Simulation summary

We ran HSE06 on La4O4Se3 [Amm2] and found that its computed band gap is 2.22 eV. As measured, it has an optical gap of 1.9 eV (roughly, at an unstated temperature, by diffuse reflectance).
When V<sub>2</sub>BrCl<sub>3</sub> [R-3m] is calculated with HSE06, the computed band gap is 4.13 eV.
We ran DD-RSH-CAM with spin-orbit coupling on SrCs<sub>2</sub>H<sub>4</sub> [I4/mmm] and found that its computed band gap is 5.44 eV.
When orthorhombic MgSiN2 [Pna21] is calculated with HSE06, the computed band gap is 5.55 eV. Experiment gives MgSiN2 (Pna21) a band gap of 5.6 eV (wurtzite-type superstructure, orthorhombic, powder, X-ray absorption and emission spectroscopy).
When WO<sub>5</sub>Te [C2] is calculated with an optimally tuned hybrid with spin-orbit coupling, the computed band gap is 4.67 eV.
We ran HSE06 on Au<sub>2</sub>Hg<sub>3</sub>S<sub>4</sub> [Pban] and found that its computed band gap is 2.42 eV.
When CsHgGaF6 [Pmmm] is calculated with r²SCAN+rVV10, the computed band gap is 2.62 eV.
We ran DD-r²SCANH with spin-orbit coupling on Au<sub>3</sub>RbSe<sub>2</sub> [P-3m1] and found that its computed band gap is 2.36 eV.